Computed values

At the DFT-PBEsol level, lithium tungsten oxide (Li2W3O9) [#164] shows a volume of 12.2 Å³/atom. At the PET-MAD-S 1.6 (machine-learned potential) level, zinc sulfide (ZnS) [#186] (P = 12 GPa, initial structure: wurtzite) shows a volume of 17.4 Å³/atom. In experiments on ZnS (P63mc) at ambient pressure, the volume is 19.81 Å³/atom (diffraction).